Simulation summary

| Crystal | Symmetry | Case | Functional | Result | measured |
|---|---|---|---|---|---|
| AgPS3 | C2/m | - | PBE+D3(BJ) | volume per atom 20.2 A^3/atom | volume 21.13 Å³/atom (diffraction) |
| VNiSi(1 1 0) | No. 216 | t_film = 5.8 Å | PBE | surface formation energy 1.96 J/m² | - |